DFT results

ordered TiS0.5TeSe0.5, ultrathin sheet by LDA (remark: doubtful) → b-axis lattice constant 12.22 Å
TaZr2C3(001) (I4/mmm), thickness t = 20.6 Å by PET-OMat-S (machine-learned potential) → surface formation energy 1.38 J m-2
beta-H2CdO2, ultrathin sheet, thickness of 3 layers by HSE06@PBE → calculated Eg 3.52 eV; vs measured: H2CdO2 (P-3m1): band gap = 4.45 eV (nanostructure, 40 nm, optical absorption)
Ta3NbSe8 (P-6m2), neutral Nb-on-Ta antisite (site 1 of 2), 36-atom cell, from the pure elements by LDA (remark: doubtful: it includes the strain energy of another functional's geometry) → defect formation enthalpy ΔHf -0.25 eV